HSE06@PBE predicts that InGaAl₂N₄ (Pm, No. 6) has a calculated smallest direct gap of 2.730 eV.
rSCAN gives Tl3AsO3 (R3m) an electron effective mass of 0.63 m_e.
PBE+D3(BJ) gives W₃VS₈ (P-6m2, No. 187) ((0001) biaxial strain, ε = -0.75%) a volume of 17.0 Å³/atom.
PBEsol predicts that Rb₂InScSe₄ (I-42m, No. 121) (remark: without LO-TO splitting) has a highest zone-center phonon of 269 cm-1.
PBEsol predicts that Sr2FeSeO6 (Fm-3m) has a magnetic moment of 0.41 μB/atom.
PBE+D3(BJ) predicts that Ga₈Te₂Se₃S₃ (P3m1, No. 156) has a density of 4.785 g/cm³, a mean distance to the nearest neighbour of 2.461 Å, a lattice constant a of 3.797 Å, a lattice constant c of 31.86 Å and a mean distance from the Ga site to its 4 nearest neighbours of 2.480 Å.
SevenNet-l3i5 (machine-learned potential) gives LaYGa2S6 (P4/mmm) a volume of 20.9 Å³/atom.
PET-OMat-S (machine-learned potential) predicts that NiCu₃ (R-3m, No. 166) has a volume of 11.5 Å³/atom.
GLLB-SC gives a two-dimensional (2D) nanosheet of WMoTe₄ an electron effective mass of 0.40 m_e.
HSE06@PBE gives Mg₃ZnO₄ (Pm-3m, No. 221) (applied [001]–[110] shear of +3.6%) a calculated smallest direct gap of 4.731 eV.
PBE+U predicts that Ca₄Cr₂O₇ (Cmce, No. 64) has a calculated gap between filled and empty bands at the mesh's k-points, which can be wider than the band gap (0 if under 0.1 eV) of 1.68 eV.
MACE-MPA-0 (machine-learned potential) predicts that Ti4MoN5 (R-3m) has a volume of 9.7 Å³/atom.
GFN1-xTB (tight binding) gives PbSiGe₆ (Amm2, No. 38) (+1.6% uniaxial deformation along [010], cell otherwise fixed) an energy relative to the unstrained cell of 1.931 meV/atom and a uniaxial stress, positive in tension of 1.471 GPa.
PBE gives GaNbC₂ (P6₃mc, No. 186) ((11-20) biaxial strain, ε = +3%) (remark: doubtful: the gap is so narrow that the bands may be inverted) a hole mass (harmonic mean over directions) of 0.853 m_e.
In the lab, MgS (Fm-3m) shows a static permittivity of 11 (rock salt). PBEsol gives rock-salt magnesium sulphide a static dielectric constant of 14.8.
Measurements on Cu (Fm-3m) find a volume of 11.81 Å³/atom (diffraction). EAM (force field) predicts that 4H-copper has a volume of 11.8 Å³/atom.